DFT results

Compound & Symmetry & System & experiment & Functional & Remark & Result \\
\hline
B₂TaTi & R-3m & - & - & MACE-MPA-0 (machine-learned potential) & - & heat of formation -0.53 eV atom⁻¹ \\
Au₄In₃Sn & Pmm2 & under biaxial strain of -3% in the (010) plane & - & revTPSS & doubtful: the k-mesh, or the interpolation on it, may be too coarse & D(E) averaged from about 0.2 eV below to about 0.2 eV above EF 0.320 states/eV per atom \\
Al₃C₄HfTa & P-6m2 & under uniaxial strain of -1.6% in the [1-100] direction & - & SevenNet-l3i5 (machine-learned potential) & - & mean atomic volume 11.5 Å³ per atom \\
PtRb₂S₂ & Immm & under uniaxial strain of -1.2% in the [100] direction & PtRb2S2 (Immm): a = 3.64, b = 7.33, c = 9.87 Å (diffraction, on the paper's own axes) & GGA-PBE & - & a-axis lattice constant 3.642 Å; unit-cell parameter b 7.409 Å; unit-cell parameter c 10.03 Å; volumetric mass density 5.276 g/cc; mean distance to the closest neighbouring atom 2.801 Å; minimum first-shell distance around Rb 3.429 Å \\